DFT results

ZnTe (P63mc), at 6 GPa | bond-order (force field) | volume per atom: 25.3 Å^3/atom; vs experiment: ZnTe (F-43m) at ambient pressure: volume = 28.08 Å³/atom (diffraction)
GeSi₂ (Cm), uniaxial strain ε = -2% along [100] | GFN1-xTB (tight binding) | volume per atom: 22.6 Å^3/atom
Sb2TiAlO6 (Pmm2), at 7.5 GPa | PET-OMat-S (machine-learned potential) | volume per atom: 11.7 Å^3/atom
CdIn₄As₄S (R3m) | GGA-PBE | volume per atom: 29.0 Å^3/atom